r²SCAN gives ordered Mg0.7Cd0.1Zn0.2S0.6Se0.4 (space group P1, triclinic) an electron band mass of 0.23 m_0.
r²SCAN predicts that a neutral O interstitial defect in TaSiAs (space group P4/nmm, tetragonal) (24-atom host supercell) has an electronic density of states near the Fermi level (within about 0.4 eV) of 0.236 states/eV per atom.
In the lab, unstrained In3PAs2 (alloy, F-43m) shows a band gap of 0.7 eV (0 K, transmission edge and photoluminescence). HSE06 predicts that In3PAs2 (space group I-4m2, tetragonal) (ε_biaxial = -1.5%, strain plane (001)) has a calculated maximum gap around the Fermi energy of 0.886 eV and a calculated energy gap between occupied and unoccupied states of 0.886 eV.
LDA gives the (010) surface of In3Ga3Sb2As4 (space group Cm) (19.2 Å film) an electron affinity χ of 4.43 eV.